Computed values

## Cs2NaMnBr6 (I4/mmm, no. 139)
r²SCAN+U results
volume: 33.2 Å³ per atom

## HgPdS2 (P21/c)
r²SCAN+rVV10 results
volume: 20.3 Å³ per atom

## Fe2Co4BeB2 (I4/mcm, no. 140)
DFT (r2SCAN) results
volume: 9.1 Å³ per atom

## Li2BiO2I (Amm2, no. 38)
r²SCAN+rVV10 results
volume: 17.8 Å³ per atom

## EuRe2Os2B4 (P-4)
DFT (r2SCAN) results
volume: 12.8 Å³ per atom

## NaAuTaTe3 (P21/m)
DFT (r2SCAN) results
volume: 27.1 Å³ per atom

## Cu3S8 (R-3, no. 148)
r²SCAN+rVV10 results
volume: 17.0 Å³ per atom

## InOCl (Pmmn, no. 59)
DFT (r2SCAN) results
volume: 20.3 Å³ per atom

## BaFeO3 (P6_3mc, no. 186)
DFT (r2SCAN) results
volume: 12.9 Å³ per atom
expt.: BaFeO3 (R3m): volume = 13.08 Å³/atom (293 K, diffraction)

## Cu2CdHfTe4 (P-42m, no. 111)
DFT (r2SCAN) results
volume: 30.1 Å³ per atom

## Rb2SF6 (C2/m, no. 12)
DFT (r2SCAN) results
volume: 19.0 Å³ per atom

## NiAlO2 (P6_3/mmc, no. 194), non-spin-polarized
DFT (r2SCAN) results
volume: 9.5 Å³ per atom

## RbTlAu2Br6 (Cm, no. 8), non-spin-polarized
r²SCAN+rVV10 results
volume: 31.9 Å³ per atom

## GaAlTe3 (Cm, no. 8)
rev-vdW-DF2 results
volume: 31.8 Å³ per atom

## CsAuO2 (I4_1/amd, no. 141)
DFT (r2SCAN) results
volume: 26.8 Å³ per atom

## CsBeCl3 (P31)
r²SCAN+rVV10 results
volume: 26.7 Å³ per atom

## NaCd2AlS4 (I-4, no. 82)
HSEsol results
volume: 23.5 Å³ per atom

## Sr2Eu2Bi2O (I4/mmm, no. 139)
DFT (r2SCAN) results
volume: 30.6 Å³ per atom

## CuFeI4 (I-4)
r²SCAN+U results
volume: 37.4 Å³ per atom

## La4SbO4I (Cmmm)
DFT (PBE) results
volume: 23.0 Å³ per atom

## CuMn2S3 (Cmc2_1, no. 36)
DFT (r2SCAN) results
volume: 19.7 Å³ per atom

## Nb5Si3B (P6_3/mcm, no. 193)
DFT (r2SCAN) results
volume: 14.8 Å³ per atom

## RaBaI3 (Cmc21)
r²SCAN+rVV10 results
volume: 46.5 Å³ per atom

## BiCu2O4 (I4_1/a, no. 88)
DFT (PBE) results
volume: 12.0 Å³ per atom

## Fe4Co4C (I4/mmm, no. 139)
DFT (r2SCAN) results
volume: 10.9 Å³ per atom

## Zr2Ir3Al (R-3m, no. 166)
DFT (r2SCAN) results
volume: 16.6 Å³ per atom

## La3Ac3Sb2Se6 (R3)
r²SCAN+rVV10 results
volume: 29.6 Å³ per atom

## Ra3Au2O4Br2 (I4/mmm, no. 139)
rev-vdW-DF2 results
volume: 21.9 Å³ per atom

## CeCr2B6 (Immm)
DFT (r2SCAN) results
volume: 9.2 Å³ per atom
expt.: volume = 9.40 Å³/atom (diffraction)

## BaMn2As2 (I4/mmm, no. 139)
DFT (r2SCAN) results
volume: 23.4 Å³ per atom

## Cs3NiO2(CO3) (P-1)
r²SCAN+U results
volume: 22.0 Å³ per atom

## Rb2Na3TlSe4 (P42/mcm)
r²SCAN+rVV10 results
volume: 30.6 Å³ per atom